Computed values

| formula | space group | case | theory | remark | result | experiment |
|---|---|---|---|---|---|---|
| CaP2Cr2O8 | R-3 | - | PBE+U | - | length of lattice vector a 4.972 angstrom; unit cell dimension c 21.07 angstrom | - |
| Zn3SeTe2 | I-4m2 | - | PBEsol | - | Debye temperature (elastic) 237.5 K | - |
| InAlPSb | Pmm2 | - | r2SCAN | - | theoretical lowest direct bandgap 0.611 eV | - |
| VSi | Cmmm | - | LDA+SOC | - | D(E) averaged from about 0.2 eV below to about 0.2 eV above E_F 0.743 states/eV per atom | - |
| Ba3Cd2As4 | C2/m | biaxially strained by +0.5% in the (100) plane | CHGNet 0.3.0+D3(BJ) (machine-learned potential) | - | E(ε) − E(0) 0.178 meV/atom; average in-plane normal stress (+ tensile, − compressive) 0.189 GPa | - |
| perovskite RbMnF3 | - | biaxially strained by +1% in the (001) plane | AM05 | - | theoretical bandgap energy 2.9 eV | - |
| Pb4SnSe5 | I4/mmm | biaxially strained by +1.5% in the (001) plane | PBEsol | - | length of lattice vector a 4.357 angstrom; unit cell dimension c 30.29 angstrom; density ρ 7.752 g/cm^3; mean nearest-neighbour (NN) spacing 3.010 angstrom; minimum distance from Pb to its nearest neighbors 3.017 angstrom; maximum first-shell bond length around lead 3.081 angstrom | - |
| RbCoMnF6 | C2/m | - | PBE+U | - | maximum local spin moment 3.870 μB | - |
| Al2CS | P3m1 | biaxially strained by -1.6% in the (11-20) plane | HSE06 | - | theoretical lowest direct bandgap 3.285 eV | - |
| W3Ge2Si4 | Cm | P = 4 GPa | LDA | - | V/N 13 Å³/atom | - |
| Ta2WN3 | P-6 | - | PET-OMAD-S (machine-learned potential) | - | E_form -1.0 eV per atom | - |
| Cd2SeTe | P3m1 | +1.6% biaxial strain in the (0001) plane | PBE | - | V/N 34 Å³/atom | - |
| PbSe | - | sheet | RPBE | - | ionization energy 4.5 eV | - |
| Sr4TiV2O10 | I4/mmm | - | PBE+U | - | V/N 13 Å³/atom | - |
| Mn2PCl | Cm | biaxially strained by +2.4% in the (001) plane | HSE06 | - | maximum local spin moment 3.870 μB | - |
| Ge5Si9 | R3m | - | PBE | doubtful | static dielectric constant ε_0 15 | - |
| CuAu-ordered InGaSb2 | - | - | PBEsol | - | E_form -0.1 eV per atom | - |
| TiGe3O8 | C2/m | +2% biaxial strain parallel to (010), zero out-of-plane strain | r2SCAN | - | mean nearest-neighbour (NN) spacing 1.902 angstrom; minimum distance from O to its nearest neighbors 1.886 angstrom; maximum first-shell bond length around oxygen 2.022 angstrom | - |
| Ta8C3N5 | Pmmm | Pmmm order with 58% unlike pairs | LDA | - | theoretical bandgap energy 0.0 eV | - |
| Co2FeAl | Cmmm | - | PBE | - | D(E) averaged from about 0.4 eV below to about 0.4 eV above E_F 0.508 states/eV per atom; spin polarisation in the vicinity of the Fermi level -3.16 %; maximum local spin moment 2.689 μB | CoFe0.5Al0.5 (Pm-3m): ordered moment 2.68 μB (film, 10 nm, for Fe, 300 K, XMCD sum rules) |
| Ga4Al2N3As3 | P3m1 | - | PET-MAD-S 1.6 (machine-learned potential) | - | B_0 104 GPa | - |
| VNbN2 | P321 | - | PBEsol | - | V/N 10 Å³/atom | - |
| C49 HfSi2 | Cmcm | - | SCAN | - | D(E) averaged from about 0.2 eV below to about 0.2 eV above E_F 0.211 states/eV per atom | - |
| Li2BiSbF12 | P-1 | - | PET-MAD-S 1.6 (machine-learned potential) | without LO-TO splitting | highest optical phonon frequency at Γ 653 1/cm | - |
| wurtzite ZnS | P63mc | - | r²SCAN+D3(BJ)-ATM | without LO-TO splitting | highest optical phonon frequency at Γ 345 1/cm | ZnS (F-43m): highest zone-centre phonon 277.5 cm⁻¹ (16 K, Raman scattering) |
| GaAl4As5 | Cm | - | PET-OMAD-S (machine-learned potential) | - | V/N 23 Å³/atom | - |
| isoferroplatinum (Pt3Fe) | - | - | PBEsol | not the ground state | length of lattice vector a 3.855 angstrom; density ρ 18.58 g/cm^3; mean nearest-neighbour (NN) spacing 2.726 angstrom | a = 3.88 Å (L1_2), density 18.41 g/cm³ (isoferroplatinum, calculated from X-ray cell) |
| GaAl2P3 | C222 | biaxially strained by -3% in the (010) plane | PBEsol | - | hole effective mass (harmonic mean over directions) 0.295 m_e; E(ε) − E(0) 16.11 meV/atom; average in-plane normal stress (+ tensile, − compressive) -4.306 GPa | - |
| CuAlI4 | - | free-standing 2D crystal, strained +0.5% along both in-plane axes | PBE+D3(BJ) | - | electron affinity (EA) 4.3 eV | - |
| CrTiCN | Cm | +3% biaxial strain in the (001) plane, other dimensions held | PBEsol | - | D(E) averaged from about 0.4 eV below to about 0.4 eV above E_F 0.353 states/eV per atom; maximum local spin moment 1.687 μB; E(ε) − E(0) 32.27 meV/atom; average in-plane normal stress (+ tensile, − compressive) 18.32 GPa | - |
| ScInSi2O7 | C2/m | - | PBEsol | - | energy relative to the ordered C2 structure -1.639 meV/atom | - |
| HfZrS4 | P-3m1 | biaxially strained by +3% in the (0001) plane | PBE+D3(BJ) | doubtful | static dielectric constant ε_0 35 | - |